Simulation summary

Within r²SCAN, Ni3Nb (space group P63/mmc, no. 194) is found to have a density of states within about 0.2 eV of the Fermi level of 0.529 states/eV per atom and an energy relative to the P21/m structure of 14.09 meV/atom.
Within GGA-PBEsol, Y2Ni4AlGe3 (space group P-4m2) (-1.5% uniaxial strain along [100]) is found to have a density of states within about 0.2 eV of the Fermi level of 0.615 states/eV per atom, an energy relative to the unstrained cell of 1.504 meV/atom and a uniaxial stress, positive in tension of -2.190 GPa.
Hg3Cd2Te5 (space group R-3m) was studied in r²SCAN (remark: doubtful: the k-mesh, or the interpolation on it, may be too coarse), where its density of states within about 0.2 eV of the Fermi level equals 0.482 states/eV per atom.
Co6TiTa (space group Pmm2, no. 25) was studied in BEEF-vdW, where its density of states within about 0.2 eV of the Fermi level equals 1.077 states/eV per atom, its spin polarisation near the Fermi level equals -53.98 % and its largest spin moment on one atom equals 0.990 μB.
Within GGA-PBEsol, Bi2CuAgBa (space group P4/nmm, no. 129) is found to have a density of states within about 0.2 eV of the Fermi level of 0.377 states/eV per atom.
Within GGA-PBEsol, GaCe (space group Cmcm, no. 63) (+2% biaxial strain in (001), no Poisson relaxation) (remark: doubtful) is found to have a density of states within about 0.2 eV of the Fermi level of 4.211 states/eV per atom.
Within MS1, Ir3Si (space group I4/mcm, no. 140) is found to have a density of states within about 0.2 eV of the Fermi level of 0.505 states/eV per atom.
Within r2SCAN+rVV10, Bi3RbCs (space group Fmmm, no. 69) is found to have a density of states within about 0.2 eV of the Fermi level of 0.172 states/eV per atom.
Within HSE, VTi2Si2C5 (space group P3m1) (remark: doubtful: the run may have ended in a false, metastable or unconverged electronic or spin state) is found to have a density of states within about 0.2 eV of the Fermi level of 0.200 states/eV per atom, a spin polarisation near the Fermi level of 79.24 % and a largest spin moment on one atom of 0.438 μB.
Within GGA-PBEsol, Hf3Y4 (space group I4/mmm, no. 139) (biaxially strained by +2% in the (001) plane) (remark: doubtful: the average over energy may be far from the value at the Fermi level itself, and can even change the other way) is found to have a density of states within about 0.2 eV of the Fermi level of 1.567 states/eV per atom.
Au5Mo3 (space group Cmmm, no. 65) (at the lattice parameters of Cr3Au5) was studied in r²SCAN (remark: doubtful: a control may not isolate what it is meant to, or may not be quite as described), where its density of states within about 0.2 eV of the Fermi level equals 0.555 states/eV per atom.
Within HSEsol, Al2NiCo3 (space group Cm, no. 8) (biaxially strained by -0.8% in the (100) plane) is found to have a density of states within about 0.2 eV of the Fermi level of 0.270 states/eV per atom, a spin polarisation near the Fermi level of -15.36 % and a largest spin moment on one atom of 1.788 μB.
NiCo2NbSi5 (space group P3m1, no. 156) (+1% [1-100] uniaxial strain) was studied in r²SCAN, where its density of states within about 0.2 eV of the Fermi level equals 0.214 states/eV per atom, its energy relative to the unstrained cell equals 0.901 meV/atom and its uniaxial stress, positive in tension equals 2.290 GPa.
Within r²SCAN, Ni6CrP (space group P4/mmm, no. 123) (remark: doubtful) is found to have a density of states within about 0.2 eV of the Fermi level of 0.954 states/eV per atom and a spin polarisation near the Fermi level of 4.89 %.
Within r²SCAN, Pt7Pd (space group Fm-3m) is found to have a density of states within about 0.2 eV of the Fermi level of 1.827 states/eV per atom.
Within HSE, Al3Ir3Si (space group R-3m, no. 166) (at the lattice parameters of Co3Al3Si) is found to have a density of states within about 0.2 eV of the Fermi level of 0.293 states/eV per atom, a shear modulus (Hill average) of 158.7 GPa, a Young's modulus (Hill average) of 423.7 GPa, an elastic constant C11 of 693.2 GPa, an elastic constant C12 of 344.1 GPa and an elastic constant C13 of 279.0 GPa.
Within r²SCAN, Cr3Nb7 (space group C2/m) is found to have a density of states within about 0.2 eV of the Fermi level of 1.003 states/eV per atom.
Within GGA-PBEsol, MnRh5Cu2 (space group I4/mmm) (+1.6% biaxial strain in the (100) plane) is found to have a density of states within about 0.2 eV of the Fermi level of 1.016 states/eV per atom, a spin polarisation near the Fermi level of 25.44 %, a largest spin moment on one atom of 2.494 μB, an energy relative to the unstrained cell of 6.836 meV/atom and a mean in-plane stress, positive in tension of 5.033 GPa.
Within HSE, UCu2Si2 (space group P4/nmm) is found to have a density of states within about 0.2 eV of the Fermi level of 0.236 states/eV per atom, a spin polarisation near the Fermi level of 24.65 % and a largest spin moment on one atom of 2.013 μB. When UCu2Si2 (I4/mmm) is measured, the ordered moment is 2 μB (for U, neutron powder diffraction).
Fe2Sb3 (space group R-3c) was studied in BLYP, where its density of states within about 0.2 eV of the Fermi level equals 0.717 states/eV per atom, its spin polarisation near the Fermi level equals -23.57 % and its largest spin moment on one atom equals 0.635 μB.
tin telluride (space group I4/mmm, no. 139) was studied in MS-B86bl, where its density of states within about 0.2 eV of the Fermi level equals 0.220 states/eV per atom and its mean Fermi velocity equals 5.979 10⁵ m/s.
Mo2La2C3 (space group C2/m, no. 12) was studied in optB88-vdW (remark: doubtful: the average over energy may be far from the value at the Fermi level itself, and can even change the other way), where its density of states within about 0.2 eV of the Fermi level equals 0.428 states/eV per atom.
Within mBEEF, CoMn4Ta5 (space group P4/mmm, no. 123) (under an applied pressure of 16 GPa) is found to have a density of states within about 0.2 eV of the Fermi level of 0.295 states/eV per atom, a spin polarisation near the Fermi level of 19.74 % and a largest spin moment on one atom of 1.545 μB.
Within SCAN, MgPd5Al4 (space group P4/mmm) (-1% biaxial strain in the (100) plane) is found to have a density of states within about 0.2 eV of the Fermi level of 0.326 states/eV per atom.